| formula | space group | system | theory | remark | result | expt. |
|---|---|---|---|---|---|---|
| CoO | F-43m | spins up-up-down-down | rVV10 | - | electronic DOS in a window of about ±0.4 eV centered on the Fermi energy 0.552 states/eV per atom; highest spin moment of any atom 2.036 μ_B | CoO (NaCl type, Fm-3m): ordered moment = 3.8 μB (for Co, extrapolated to 0 K) |
| YbMnSb2 | P4/nmm | up-up-down-down antiferromagnetic order | DFT-r2SCAN | 4f moments left out | electronic DOS in a window of about ±0.4 eV centered on the Fermi energy 0.403 states/eV per atom; highest spin moment of any atom 3.936 μ_B | YbMnSb2 (orthorhombic Pnma): ordered moment = 3.17 μB (single crystal, for Mn, single-crystal neutron diffraction) |
| MoSn3S5Se3 | Cm | - | DFT-r2SCAN | - | electronic DOS in a window of about ±0.4 eV centered on the Fermi energy 0.448 states/eV per atom | - |
| UAu2 | Cmmm | +2% biaxial strain in the (001) plane | DFT (LDA) | - | electronic DOS in a window of about ±0.4 eV centered on the Fermi energy 1.657 states/eV per atom; strain energy per atom 14.88 meV atom⁻¹; average in-plane normal stress (+ tensile, − compressive) 6.093 GPa | - |
| Hg2Sn4Se5Te | P3m1 | - | DFT (LDA) | - | electronic DOS in a window of about ±0.4 eV centered on the Fermi energy 0.366 states/eV per atom | - |
| NbMoSn2S8 | C2/m | - | BEEF-vdW | - | electronic DOS in a window of about ±0.4 eV centered on the Fermi energy 0.461 states/eV per atom | - |
| PdGa5 | I4/mcm | [110], [001] shear strain component = +6.75% | DFT (LDA) | - | electronic DOS in a window of about ±0.4 eV centered on the Fermi energy 0.280 states/eV per atom | - |
| Ti3NbSi2 | Cmcm | - | DFT-r2SCAN | - | electronic DOS in a window of about ±0.4 eV centered on the Fermi energy 0.549 states/eV per atom; relative energy E_rel (reference: Fmm2 ordering) 0.045 meV atom⁻¹ | - |